First-principles data

KCaAs (P4/nmm) by HSE06 hybrid DFT -> average volume per atom 33.6 Å3/atom
BiAgBa (P-6m2) by DFT (PBEsol) -> average volume per atom 32.5 Å3/atom; vs measured: BiAgBa (P63/mmc): volume 32.39 Å³/atom (diffraction)
NiPt2Co3Si3 (P3m1) by SevenNet-0 (machine-learned potential) -> average volume per atom 13.5 Å3/atom
ZnPtRu2Cu (C2/c) by HSE06 hybrid DFT -> average volume per atom 13.7 Å3/atom
ordered Na0.5Li0.5N3 (P2/m) by DFT (PBEsol) -> average volume per atom 12.4 Å3/atom
CoMnBaP2 (I-4m2) by SOGGA11 -> average volume per atom 18.7 Å3/atom
Rh2ZrSc (Fm-3m) by DFT (PBEsol) -> average volume per atom 16.7 Å3/atom
RhOsSrBaO6 (R3) by MACE-MPA-0 (machine-learned potential) -> average volume per atom 13.4 Å3/atom
Nb2CN (P3m1) by r2SCAN meta-GGA -> average volume per atom 11.2 Å3/atom
chalcopyrite BeSiAs2 (I-42d) by DFT (PBEsol) -> average volume per atom 18.9 Å3/atom
BaGaGe (P-6m2) by HSE06 hybrid DFT -> average volume per atom 27.9 Å3/atom
MgIn2Y3Zn3 (Amm2) by r2SCAN meta-GGA -> average volume per atom 22.2 Å3/atom
BaSr3Ca4Bi4S2 (Amm2) by r2SCAN meta-GGA -> average volume per atom 34.7 Å3/atom
ZnIrScY (F-43m) by r2SCAN meta-GGA -> average volume per atom 19.2 Å3/atom
ordered Zr0.5Ti0.5N (I4_1/amd) by PET-OMAD-S (machine-learned potential) -> average volume per atom 10.6 Å3/atom
CdZn2Mg3Se3Te3 (Cm) by PBEsol+D3 -> average volume per atom 27.9 Å3/atom
AuTi2 (I4/mmm) by r2SCAN-L -> average volume per atom 17.1 Å3/atom
Ga2Ag3Au8 (Cmmm) by r2SCAN meta-GGA -> average volume per atom 18.8 Å3/atom
GaAgMg2S4 (I-42m) by r2SCAN+rVV10 -> average volume per atom 21.8 Å3/atom
PdTa8 (I4/mmm) by DFT (PBEsol) -> average volume per atom 17.3 Å3/atom
NiPtSi2 (P2_1/m) by r2SCAN meta-GGA -> average volume per atom 13.5 Å3/atom
CdNaP (F-43m) by WC -> average volume per atom 21.4 Å3/atom
WPd4 (R-3m) by PET-MAD-S 1.6 (machine-learned potential) -> average volume per atom 15.1 Å3/atom
shandite-type In2Rh3S2 by HSE06 hybrid DFT -> average volume per atom 17.6 Å3/atom